{"formula": "vacancy-ordered double perovskite Cs₂TeI₆", "xc": "r²SCAN", "remark": "without LO-TO splitting", "highest zone-center phonon frequency [cm⁻¹]": 156}
{"formula": "Ruddlesden-Popper Sr2TiO4", "sg": "I4/mmm", "case": "+1.5% uniaxial strain along [110]", "xc": "GGA-PBEsol", "remark": "without LO-TO splitting", "highest zone-center phonon frequency [cm⁻¹]": 562, "experiment": "unstrained Sr2TiO4 (I4/mmm): highest zone-centre phonon 578 cm⁻¹ (powder, Raman)"}